We ran PBE0 on CI₃F (Pnma, orthorhombic) (under an applied pressure of 4.5 GPa) and found that its calculated smallest direct gap is 3.392 eV.

Measurements on Li3VO4 (Pmn21) find an optical gap of 3.87 eV (single crystal, UV-visible transmission edge). When Li₃VO₄ (lithium orthovanadate) (I4/mmm, tetragonal) is calculated with HSE06, the calculated smallest direct gap is 1.434 eV.

In experiments on unstrained In2O3 (bixbyite, Ia-3), the band gap is 2.93 eV. When cubic indium oxide (+1.5% biaxial strain in (111), no Poisson relaxation) is calculated with PBEsol, the calculated smallest direct gap is 0.907 eV.

We ran HSE06 on Ba2CdH6 (I4/mmm) and found that its calculated smallest direct gap is 3.427 eV.

We ran GW (G0W0 from r²SCAN) on Nb₂MoO₈ (Cmm2, orthorhombic) (-2.4% [010] uniaxial strain) and found that its calculated smallest direct gap is 3.248 eV.

When C2F3N (P21/c) (at 1.5 GPa) is calculated with HSE06+D3(BJ), the calculated smallest direct gap is 8.606 eV.

We ran HSE06 on K₂PbCl₄ (potassium tetrachloroplumbate(II)) (C2/m, monoclinic) (+0.8% (001) biaxial strain) and found that its calculated smallest direct gap is 4.448 eV, its energy relative to the unstrained cell is 0.091 meV/atom and its mean in-plane stress, positive in tension is 0.213 GPa.

As measured, Cd0.5Zn0.5S0.5Se0.5 (wurtzite, P63mc) has a band gap of 2.43 eV (film, 300 K, optical transmission). We ran PBEsol on ordered Cd₀.₅Zn₀.₅S₀.₅Se₀.₅ (P6₃mc, hexagonal) (+2% (10-10) biaxial strain) and found that its calculated smallest direct gap is 0.909 eV.

We ran M05 on NaBaCoH₆ (F-43m, cubic) and found that its calculated smallest direct gap is 4.856 eV.

Experimentally, unstrained TaNO (P21/c) has a smallest direct gap of 2.67 eV (powder, optical). When baddeleyite-type TaNO (sheared by +1.5% between the [001] and [010] axes) is calculated with r²SCAN0, the calculated smallest direct gap is 4.393 eV.

When BaSnF₆ (barium hexafluorostannate) (Fm-3m, cubic) (-0.8% (111) biaxial strain) is calculated with evGW@r²SCAN, the calculated smallest direct gap is 11.89 eV.

When In₇Te₁₀ (R32, rhombohedral) (under an applied pressure of 6 GPa) is calculated with HSE06, the calculated smallest direct gap is 1.675 eV.

When KBe4As2P (C2/m) is calculated with PBE0, the calculated smallest direct gap is 2.273 eV.

When HfTi3O8 (C2/m) is calculated with HSE03, the calculated smallest direct gap is 3.129 eV.

We ran GLLB-SC on Ca₃GeSe₄ (P4/mmm, tetragonal) and found that its calculated smallest direct gap is 1.665 eV.

We ran LDA on ordered Cd₀.₄Zn₀.₆S₀.₆Se₀.₄ (R3m, rhombohedral) (+2.4% [0001] uniaxial strain) and found that its calculated smallest direct gap is 0.842 eV.

When ordered Mg₀.₅Hg₀.₅S (Cm, monoclinic) (+2% biaxial strain in (001), no Poisson relaxation) is calculated with r²SCANh, the calculated smallest direct gap is 1.938 eV.

We ran r²SCANh on Ag₃HfF₇ (R3m, rhombohedral) and found that its calculated smallest direct gap is 2.855 eV and its median energy of the optical transitions is 11.40 eV.

We ran MS-PBEl on Cs2HAuBr6 (I4/mmm) and found that its calculated smallest direct gap is 1.716 eV.

When C14H16Ag2N6O8 (P-1) is calculated with HSE06+D3(BJ), the calculated smallest direct gap is 4.319 eV.

We ran HSE06 on LuGaB2O6 (R-3) and found that its calculated smallest direct gap is 7.042 eV and its hole mass (harmonic mean over directions) is 1.831 m_e.

When C₁₀H₁₀Br₆IN₂P (C2/m, monoclinic) (under an applied pressure of 1 GPa) is calculated with r²SCAN+D4, the calculated smallest direct gap is 0.745 eV.

When GaBN₂ (P-4m2, tetragonal) is calculated with HSE06, the calculated smallest direct gap is 4.891 eV and the hole mass (harmonic mean over directions) is 0.538 m_e.

We ran HSE06 on Sc₃InAl₂N₆ (Amm2, orthorhombic) (at the lattice parameters of Sc₃InGa₂N₆) and found that its calculated smallest direct gap is 1.914 eV.